## ilmenite AgSbO3 (R-3, No. 148)
r²SCAN results
net magnetic moment μ: 0.00 μB/atom

## CsS3Br2 (P-1, No. 2)
diffusion Monte Carlo on cohesion (with LDA's fixed nodes, against r2SCAN+rVV10) results
diffusion Monte Carlo correction to the cohesive energy: -0.12 eV/atom

## paramontroseite VO2
HSE results
volume: 10.7 Å^3/atom
measured: volume 11.21 Å³/atom (diffraction)

## Na2S (Pnma, No. 62)
r2SCAN+rVV10 results
compression modulus: 33 GPa
measured: Na2S (antifluorite, Fm-3m): bulk modulus 49.4 GPa

## YNiO3 (Pnma), (121) surface
r²SCAN results
surface formation energy: 1.45 J m-2

## Ca2OI2 (Ibam)
r2SCAN+rVV10 results
formation energy per atom: -2.37 eV/atom

## BiPd3O6 (Cmmm, No. 65)
r²SCAN results
compression modulus: 187 GPa

## ScZr2N2 (Immm, No. 71)
r²SCAN results
volume: 14.5 Å^3/atom

## CaSc2H7 (I4/mmm, No. 139)
r²SCAN results
net magnetic moment μ: 0.00 μB/atom

## NbV2P (Cmcm, No. 63)
r²SCAN results
volume: 14.0 Å^3/atom

## Ta5N6 (P63/mcm, No. 193)
HSE results
bulk modulus K at the HSE06 level: 321 GPa
modulus of rigidity from HSE06: 178 GPa
HSE06 Young's modulus: 450 GPa
measured: bulk modulus 287 GPa (powder, synchrotron XRD in a diamond anvil cell to 41 GPa)

## (11-1)-oriented Ge5Si11 surface (P1, No. 1)
r²SCAN results
remark: may be polar
surface formation energy: 1.60 J m-2

## Ce2Rh4Pt2B (P4/mmm, No. 123)
r²SCAN results
net magnetic moment μ: 0.00 μB/atom

## (114)-oriented Au7CdAl2 surface (I4/mmm, No. 139)
r²SCAN results
electron work function: 4.74 eV

## (301)-oriented quadruple perovskite EuCu3Fe4O12 surface
r²SCAN results
surface formation energy: 1.38 J m-2

## ZnF2 (Pbcn, No. 60)
r²SCAN results
compression modulus: 110 GPa
measured: ZnF2 (rutile, P42/mnm): bulk modulus 105.15 GPa (296 K, adiabatic, Hill average from single-crystal elastic constants, ultrasonic pulse)

## YPd4Al8 (I4/mmm)
r²SCAN results
calculated VBM–CBM gap: 0.00 eV

## SrEr2S4 (Pnma, No. 62)
HSE results
remark: 4f levels left out
calculated minimum direct energy gap: 2.72 eV
measured: band gap 3.54 eV (orthorhombic)

## Ni3In (P63/mmc, No. 194)
r²SCAN results
compression modulus: 167 GPa

## MgCoO2 (P4/mmm, No. 123), double counting: following, bands: pbesol, kelvin: 600
PBEsol+DMFT at 600 K, paramagnetic results
paramagnetic DFT+DMFT gap: 3.9 eV
largest screened local moment along one axis from paramagnetic DMFT: 2.86 μ_B
highest DMFT-calculated instantaneous local moment along the quantization axis: 2.88 μ_B

## Sr3As14 (P21/c)
r²SCAN results
calculated VBM–CBM gap: 1.45 eV

## Ca2P2S6 (P21/c, No. 14)
r²SCAN results
net magnetic moment μ: 0.00 μB/atom

## (0001)-oriented Tc3Co surface (P63/mmc, No. 194)
r²SCAN results
surface formation energy: 2.62 J m-2

## BaMg2O3 (Cmc21, No. 36)
r²SCAN results
ρ: 4.29 g/cc
ΔE vs. competing phases: 90 meV per atom
cohesive energy (E_coh): 5.14 eV/atom

## SnGeO4 (P2/c)
HSE results
calculated minimum direct energy gap: 3.53 eV
calculated E_gap with SO coupling: 3.53 eV

## (0001)-oriented Ca3Ni7B2 surface (R-3m, No. 166), non-spin-polarized
r²SCAN results
electron work function: 2.60 eV

## MnB4 (Pnnm, No. 58)
r²SCAN results
volume: 7.2 Å^3/atom
measured: MnB4 (C2/m): volume 7.33 Å³/atom (diffraction)

## NaInSi2O6 pyroxene
HSE results
calculated minimum direct energy gap: 5.72 eV

## Tl4SI2 (Pbam, No. 55)
r2SCAN+rVV10 results
formation energy per atom: -0.54 eV/atom

## Sc3InS6 (I41/amd, No. 141)
r2SCAN+rVV10 results
volume: 22.7 Å^3/atom

## La2CoSi (P21/m, No. 11), double counting: fixed, bands: r2scan, kelvin: 600
r2SCAN+DMFT at 600 K with a fixed double counting results
spectral weight on magnetic ions normalised to the total at the poorer edge of the DMFT energy gap, assigned 0 if there is no gap or a broad band sets it: 0.00 %

## (0001)-oriented KIrSe2 surface (P-3m1, No. 164)
r²SCAN results
remark: may be polar
surface formation energy: 1.02 J m-2